GeAs in Fm-3m by DFT-PBEsol -> incompressibility 86 GPa
CuSiTe2 in C2/m by r2SCAN+rVV10 -> incompressibility 41 GPa
TaB in I41/amd by DFT-r2SCAN -> incompressibility 301 GPa [experiment: TaB (Cmcm): bulk modulus 302 GPa (compression measurement)]
PrNiPbH2 in P63/mmc, no. 194 by DFT-r2SCAN -> incompressibility 86 GPa
LiScRhH6 in F-43m, no. 216 by DFT-r2SCAN -> incompressibility 73 GPa
Ag3Ge5P6 in I-43m, no. 217 by r2SCAN+rVV10 -> incompressibility 77 GPa
HfAs in R3m, no. 160 by r2SCAN+rVV10 -> incompressibility 137 GPa
Be2PN3 in Cmc21 by DFT-r2SCAN -> incompressibility 231 GPa
Ta5BiO in P4/mmm, no. 123 by r2SCAN+rVV10 -> incompressibility 172 GPa
Al7Sn2GeSiSb7 in P3m1, no. 156 by r2SCAN+rVV10 -> incompressibility 57 GPa
O3-NaRhO2 by DFT-r2SCAN -> incompressibility 135 GPa
Ti4VC4 in C2/m, no. 12 by DFT-r2SCAN -> incompressibility 216 GPa
CsCaLaNi6P6 in P4/nmm, no. 129 by DFT-r2SCAN -> incompressibility 77 GPa
MnPtGe in F-43m, no. 216 by DFT-r2SCAN -> incompressibility 125 GPa
Mg7Si2Bi2 in Fd-3m, no. 227 by DFT-r2SCAN -> incompressibility 47 GPa
Mg3GaN in Pm-3m, no. 221 by DFT-PBEsol -> incompressibility 77 GPa
MgCuGe in P4/nmm by DFT-PBEsol -> incompressibility 81 GPa
1:2 ordered perovskite Ba3MgNb2O9 by DFT-r2SCAN -> incompressibility 142 GPa
LiLuF4 in I41/amd, no. 141 by DFT-r2SCAN -> incompressibility 91 GPa [experiment: LiLuF4 (scheelite, I41/a): bulk modulus 85 GPa (298 K, Birch-Murnaghan fit, synchrotron powder XRD)]
BaSr3Sc2Ta2O12 in Pn-3 by DFT-r2SCAN -> incompressibility 165 GPa
SnTa2O6 in P-31m by DFT-r2SCAN -> incompressibility 103 GPa
K3VO3 in C2/m, no. 12 by r2SCAN+U -> incompressibility 43 GPa
CaCuPt2O6 in C2/m by r2SCAN+U -> incompressibility 185 GPa
PtInTe in Pbca by r2SCAN+rVV10 -> incompressibility 102 GPa
Ta2O3N in Pn-3m, no. 224 by DFT-PBEsol -> incompressibility 312 GPa
YSc6Se8 in P63mc by DFT-r2SCAN -> incompressibility 73 GPa
rutile-type ZrO2 in P42/mnm, no. 136 by DFT-r2SCAN -> incompressibility 213 GPa [experiment: ZrO2 (ZrO2 type, 7-coordinated, P21/c): bulk modulus 210 GPa]
Mg2GaSbN4 in Pc, no. 7 by DFT-r2SCAN -> incompressibility 142 GPa
Ga4Ge3O12 in C2/m by DFT-r2SCAN -> incompressibility 198 GPa
Mg2GeS4 in Fd-3m, no. 227 by r2SCAN+rVV10 -> incompressibility 80 GPa
Na2PdAu3 in R-3m, no. 166 by DFT-r2SCAN -> incompressibility 86 GPa
Ba3LaZr2Ti2N8 in Pm by r2SCAN+rVV10 -> incompressibility 124 GPa